r²SCAN gives 3C-Ag a volume of 17 Å³/atom. Experimentally, it has a volume of 17.06 Å³/atom (diffraction).
PET-OMat-S (machine-learned potential) gives HfMoN2 (space group P-3m1) a volume of 11 Å³/atom.
PBE+D3(BJ) predicts that W3MoS3Se5 (space group #8) has a cell parameter a of 25.72 Å, a lattice constant b of 3.231 Å, a cell length c of 5.595 Å, a D_calc of 8.332 g cm⁻³, an average nearest-neighbor distance of 2.460 Å and a β (conventional cell) of 102.6 °.
GGA-PBE gives Ni2PI (space group Cm) (+3.6% biaxial strain in the (001) plane) a longest I bond length in the first coordination shell of 2.542 Å and a perpendicular strain ε_⊥ along the (001) normal of -3.291 %.